{"compound": "CeCo3B2", "space_group": "P6/mmm", "system": "(0001) biaxial strain, ε = +2%", "method": "r²SCAN", "lattice strain perpendicular to the (0001) planes [%]": -2.199}
{"compound": "CoNi3PbGe", "space_group": "P3m1", "method": "r²SCAN", "calculated energy band gap [eV]": 0.00}
{"compound": "Co3Pt2Ni3", "space_group": "R-3m", "method": "r²SCAN", "D(E) averaged from about 0.2 eV below to about 0.2 eV above E_F [states/eV per atom]": 0.857, "spin polarization around the Fermi energy [%]": -68.00, "maximum spin magnetic moment on a single atom [μ_B]": 2.177}
{"compound": "ZrP2O6Cl2", "space_group": "P-3m1", "method": "SevenNet-0+D3(BJ) (machine-learned potential)", "cell volume per atom [Å³/atom]": 16.1}
{"compound": "ZrPdGe", "space_group": "P-6m2", "method": "PBEsol", "longitudinal sound velocity v_l (polycrystalline) [km/s]": 5.327, "transverse acoustic velocity v_T in polycrystalline form [km/s]": 2.825, "Debye temperature Θ_D from the average sound velocity [K]": 366.9}
{"compound": "Ag2ZnAl2S5", "space_group": "Cm", "method": "r²SCAN", "calculated E_g (direct) [eV]": 1.730}
{"compound": "TiZn2Al5", "space_group": "C2/m", "method": "MACE-MPA-0 (machine-learned potential)", "remark": "doubtful; without LO-TO splitting", "highest-frequency Γ mode without LO–TO splitting [cm-1]": 316}
{"compound": "Ba5YN6", "space_group": "C2/m", "method": "PBEsol", "cell volume per atom [Å³/atom]": 20.1}
{"compound": "Rb2UBr6", "space_group": "Fm-3m", "method": "HSE06", "maximum spin magnetic moment on a single atom [μ_B]": 1.958}
{"compound": "AuCuSb2O2Se2", "space_group": "P-4m2", "method": "PBEsol", "D(E) averaged from about 0.2 eV below to about 0.2 eV above E_F [states/eV per atom]": 0.059}
{"compound": "Sc2Rh4CdAl", "space_group": "P4/mmm", "method": "MACE-MPA-0 (machine-learned potential)", "wavenumber of the lowest-lying optical phonon at the Brillouin zone centre (negative if imaginary) [cm-1]": 114.3}
{"compound": "Mn2Co3Pt2Ni", "space_group": "I-4m2", "method": "PET-OMat-S (machine-learned potential)", "wavenumber of the lowest-lying optical phonon at the Brillouin zone centre (negative if imaginary) [cm-1]": 125.9}
{"compound": "Rh2Ni12CuAg", "space_group": "Cmmm", "method": "PBEsol+DMFT", "maximum long-time d-shell magnetic moment in the paramagnetic phase [μ_B]": 0.347, "maximum instantaneous local moment of a d shell [μ_B]": 1.218, "ratio of the quasiparticle effective mass to the band mass": 2.126}
{"compound": "C18H12N6NiS4", "space_group": "P-1", "system": "P = 2 GPa", "method": "r2SCAN+D3(BJ)", "a-axis length [Å]": 7.054, "lattice constant b [Å]": 8.603, "c [Å]": 8.993, "mass density [g/cm3]": 1.820, "average distance from each atom to its closest neighbor [Å]": 1.207, "shortest C nearest-neighbour distance [Å]": 1.077}
{"compound": "Hf5Se9Te", "space_group": "P3m1", "system": "(0001) biaxial strain, ε = -2%", "method": "TM", "calculated energy band gap [eV]": 0.00}
{"compound": "phenacite-type Ge3N4", "method": "AM05", "average electron effective mass [mₑ]": 0.27}
{"compound": "In6GaBi", "space_group": "P4/mmm", "system": "ε_biax = +3% in the (100) plane, all other strains zero", "method": "r²SCAN", "average distance from each atom to its closest neighbor [Å]": 3.300, "shortest Ga nearest-neighbour distance [Å]": 3.244, "maximum distance from Ga to its first-shell neighbors [Å]": 3.483}
{"compound": "NbPt", "space_group": "Pnma", "method": "PBEsol", "Debye temperature Θ_D from the average sound velocity [K]": 290.6}
{"compound": "Sr2CoO3Cl", "space_group": "P4/nmm", "system": "spin-polarized, FM", "method": "r²SCAN", "remark": "doubtful: the run may have ended in a false, metastable or unconverged electronic or spin state", "cell volume per atom [Å³/atom]": 15.5, "measured": "Sr2CoO3Cl (P4/nmm): volume = 15.57 Å³/atom (diffraction)"}
{"compound": "Ni5In2", "space_group": "Cccm", "system": "(001) biaxial strain, ε = +3%", "method": "r²SCAN", "cell volume per atom [Å³/atom]": 13.7}
{"compound": "Ti4Pt2Si3Ge", "space_group": "Amm2", "method": "WC", "remark": "doubtful: it includes the strain energy of another functional's geometry", "E_f [eV/atom]": -0.87}
{"compound": "Co4AgIr", "space_group": "P4/mmm", "method": "PBEsol", "D(E) averaged from about 0.2 eV below to about 0.2 eV above E_F [states/eV per atom]": 1.245, "spin polarization around the Fermi energy [%]": -33.06, "maximum spin magnetic moment on a single atom [μ_B]": 1.661}
{"compound": "ZrTeSe4", "space_group": "C2/m", "method": "rev-vdW-DF2", "calculated energy band gap [eV]": 0.49}
{"compound": "Cr2Ru3Al", "space_group": "P4/mmm", "method": "BEEF-vdW", "net spin moment [μB per atom]": 0.52}